First-principles data

Compound & Symmetry & Case & Method & Remark & Result & expt. \\
\hline
Zn$_4$CdSe$_4$Te & Imm2, no. 44 & at 0.5 GPa & DFT-r2SCAN & without LO-TO splitting & top zone-centre optical mode 230 cm⁻¹ & - \\
CaZnSn & F-43m & - & PET-MAD-S 1.6 (machine-learned potential) & - & mean atomic volume 24.6 Å³/atom & CaZnSn (P63mc): volume = 23.86 Å³/atom (diffraction) \\
Cu$_2$IrTi & P4/mmm, no. 123 & - & DFT-r2SCAN & - & mean atomic volume 13.2 Å³/atom & - \\
YLa$_3$Sb$_4$ & Cmmm, no. 65 & - & vdW-DF2 & - & ΔE$_f$ -1.25 eV atom⁻¹ & - \\